Calculated properties

## GaInP$_{2}$ (P3m1, no. 156)
PET-OMat-S (machine-learned potential) results
remark: without LO-TO splitting
highest phonon wavenumber at q = 0 (without LO–TO splitting): 341 cm-1
measured: GaInP2 (alloy, F-43m): highest zone-centre phonon 372 cm⁻¹ (infrared transmission)

## Tl$_{3}$ClBr$_{2}$ (P-6m2, no. 187), under biaxial strain of +1.2% in the (0001) plane
PET-MAD-S 1.6 (machine-learned potential) results
remark: without LO-TO splitting
highest phonon wavenumber at q = 0 (without LO–TO splitting): 135 cm-1